{"compound": "PbAl2S4", "space_group": "Cccm", "system": "neutral hydrogen interstitial (H_{i}), calculated in a cell of 28 atoms", "method": "DFT-PBE", "computed widest gap near the Fermi level [eV]": 1.790, "computed gap between filled and empty levels [eV]": 0.205}
{"compound": "CuGaTi2O6", "space_group": "R3", "system": "mercury substituting for gallium (HgGa), substitution level 1/4", "method": "DFT-PBE", "substitution energy [eV]": 3.8}
{"compound": "B2 NiAl", "system": "(110) slab, 4.1 Å thin film", "method": "DFT-PBE", "work function [eV]": 4.8, "experiment": "work function 4.8 eV (single crystal, (110) face)"}
{"compound": "Cd2HgZnS4", "space_group": "P3m1", "method": "rSCAN", "formation energy [eV/atom]": -0.7}
{"compound": "ordered TaAs0.5P0.5", "space_group": "Imm2", "system": "(010) slab, 6.8 Å thin film", "method": "DFT-PBE", "work function [eV]": 4.7}
{"compound": "Ta3Nb2CrN6", "space_group": "P3", "method": "SevenNet-0 (machine-learned potential)", "volume [Å³/atom]": 11}
{"compound": "ordered AlSe0.5S0.5", "space_group": "P63mc", "system": "2D sheet, number of layers: 2", "method": "PBEsol+D3(BJ)", "remark": "doubtful", "ionization potential [eV]": 5.8}
{"compound": "SnGeTe2", "space_group": "Cm", "method": "rev-vdW-DF2", "computed band gap [eV]": 0.3}
{"compound": "SrAl2B2O7", "space_group": "R32", "method": "revTPSS", "computed widest gap near the Fermi level [eV]": 4.988, "computed gap between filled and empty levels [eV]": 4.988}
{"compound": "TaWMo2", "space_group": "Fm-3m", "system": "iron substituting for molybdenum (FeMo), substitution level 1/16", "method": "DFT-PBEsol", "lattice constant a [Å]": 6.317, "mean distance from the doped site to its 8 nearest neighbours [Å]": 2.714, "change in volume per atom [%]": -0.882}
{"compound": "rosiaite-type CaSb2O6", "system": "(11-20) slab, 7.9 Å thin film", "method": "revTPSS", "remark": "doubtful: it includes the strain energy of another functional's geometry", "surface energy [J/m2]": 1.4}
{"compound": "Mg3ZnO4", "space_group": "P4/mmm", "method": "DFT-PBE", "formation energy [eV/atom]": -2.4}